| Formula | Symmetry | System | Method | Remark | Result | experimental value |
|---|---|---|---|---|---|---|
| coesite (silicon(IV) oxide) | - | ε_biax = +2.25% in the (001) plane | PET-OMat-S (machine-learned potential) | - | atomic volume 12.3 A^3/atom | unstrained SiO2 (C2/c): volume 11.39 Å³/atom (diffraction) |
| zirconium tin molybdenum telluride Zr2SnMoTe8 | P2/m | - | rVV10 | not the ground state | net spin moment 0.07 Bohr magnetons per atom | - |
| PbTiBr6 | - | sheet, +0.8% uniaxial strain along a shortest lattice vector | PBEsol | - | E_vac − E_CBM 5.24 eV | - |
| C8Si7Sn | Cm | - | r2SCAN | doubtful | m_e* 0.36 m_0 | - |
| magnesium zinc oxide MgZnO2 | R-3m | +2.4% (0001) biaxial strain, out-of-plane dimension fixed | PBE+D3(BJ) | - | computed direct gap E_g,dir 2.678 eV | MgZnO2 (alloy, P63mc): band gap 4.5 eV (film) |
| NbS2Se2Sn | - | two-dimensional crystal | rSCAN | - | electronic density of states near the Fermi level (within about 0.2 eV) 0.404 states/eV per atom | - |
| YSc2InN4 | I4/mmm | - | HSE06 | - | computed energy band gap 1.65 eV | - |
| MoSeTe3W | - | two-dimensional crystal | PBEsol | doubtful | E_vac − E_CBM 3.88 eV | - |
| Ta3SiGe4 | P-43m | - | PBE | - | electronic density of states near the Fermi level (within about 0.2 eV) 0.676 states/eV per atom | - |
| MgCu2-type BaPd2 | - | +2.4% (001) biaxial strain, out-of-plane dimension fixed | r2SCAN | - | avg. NN distance r_NN 3.025 Å; shortest bond length from Ba to its first coordination sphere 3.339 Å; longest center-to-vertex distance in the Ba coordination polyhedron 3.528 Å | - |
| SeTeZr | - | two-dimensional crystal, in-plane uniaxial ε = +1.6%, ⊥ shortest lattice translation, other dimensions kept constant | PBE | - | electronic density of states near the Fermi level (within about 0.2 eV) 0.242 states/eV per atom | - |
| HfSnCl8 | P2 | -4.5% uniaxial strain along [100] | PBE+D3(BJ) | doubtful | hole conductivity effective mass (directional harmonic mean) 1.939 m_0 | - |
| magnesium zinc oxide MgZn2O3 | Imm2 | uniaxial strain ε = -2.4% along [001] | PBEsol | - | unit cell dimension a 3.272 Å; b-axis lattice constant 9.778 Å; cell length c 4.427 Å; crystallographic density D_x 4.762 g/cm^3; avg. NN distance r_NN 1.967 Å; shortest bond length from O to its first coordination sphere 1.961 Å | - |
| rock salt lanthanum mononitride | - | +1.5% shear deformation between [110] and [001] | LDA | - | strain energy E_s 0.941 meV atom⁻¹; σ_shear 1.118 GPa | - |
| CN7Nb8 | C2/m | uniaxial strain ε = +0.5% along [100] | optB88-vdW | - | computed energy band gap 0.00 eV | - |
| Cs2Mg2SbBi | P4mm | - | PBE | - | elastic modulus C13 8.34 GPa; elastic modulus C33 16.85 GPa; elastic modulus C44 7.54 GPa | - |